Simulation summary

Formula, Symmetry, Case, Functional, Remark, Calculated band gap Eg [eV], experiment
Al4Cu2Ti3, "C2/m, monoclinic", "(110) face, 11.2 Å thick layer", HISS, -, 0.00, -
PtTa5, "Cmmm, orthorhombic", -, HSE06, -, 0.00, -
AlAsGaN, "Pmn21, orthorhombic", "(100) face, 13.9 Å thick layer", LDA, -, 0.63, -
PbAt2, R-3m, "sheet, 2 layers", LAK, -, 2.13, -
AuPtSn2Sr, -, "film, in (100) orientation,, ca. 9 Å thick, in the ordered crystal's own setting", r²SCAN, -, 0.00, -
PuZn2, "Fd-3m, cubic", -, PBEsol, -, 0.00, -
Ni4W, "C2/m, monoclinic", -, HISS, doubtful: it relaxed to a cell whose proportions differ from the given one's by over 8%, 0.00, -
CrFe2Rh, "I4/mmm, tetragonal", "(100) face, 7.2 Å thick layer", r²SCAN, doubtful, 0.00, -
Cd3Zn2Te5, I-4m2, "(100) surface, 6.7 Å film", HISS, -, 2.53, "Zn0.40Cd0.60Te (alloy, F-43m): band gap = 1.84 eV (film, 4.5 K, exciton photoluminescence plus binding energy)"
AgZnZr4, "P4/mmm, tetragonal", "(110) face, 4.6 Å thick layer", PBEsol, -, 0.00, -
Ba2IrNiZn6, "R-3m, rhombohedral", "(11-20) face, 9.9 Å thick layer", HSE06, -, 0.00, -
InPd2Sr, "P63/mmc, hexagonal", "(11-20) face, 9.2 Å thick layer", HSE06, -, 0.00, -
Rh3NiGa2, P-3m1, "(11-20) surface, 6.3 Å film", r²SCAN, -, 0.00, -
Rb3KCl8, P1, -, r²SCAN, -, 2.96, -
ZnIn5Ga4, C2/m, "(100) surface, 8.4 Å film", SG4, -, 0.00, -
MoTa2W4, "Cm, monoclinic", "(010) face, 4.5 Å thick layer", HSE06, -, 0.00, -
gallium antimonide (GaSb), "Cmc21, orthorhombic", -, HSE06, -, 0.71, "GaSb (zinc blende, F-43m): band gap = 0.81 eV (0 K, temperature-dependent photoluminescence)"
AsGaInN, "Pmc21, orthorhombic", "(110) face, 9.9 Å thick layer", HSE06, -, 1.25, -
La2Rh2Zn, "C2/c, monoclinic", -, BEEF-vdW, -, 0.00, -
Pd7Pt3, "C2/m, monoclinic", "(100) face, 13.7 Å thick layer", HSEsol, -, 0.00, -
IrCoPtAl, P4mm, "(110) surface, 5.9 Å film", HISS, -, 0.00, -
sodium aurate (NaAuO2), "Cmcm, orthorhombic", "(100) face, 7.2 Å thick layer", r2SCAN+D4, -, 1.21, -
Rb4I3BrF4, Amm2, -, HSE06, -, 2.80, -
Ag8Au2Zn, "C2/m, monoclinic", "(001) face, 12.3 Å thick layer", r²SCAN, -, 0.00, -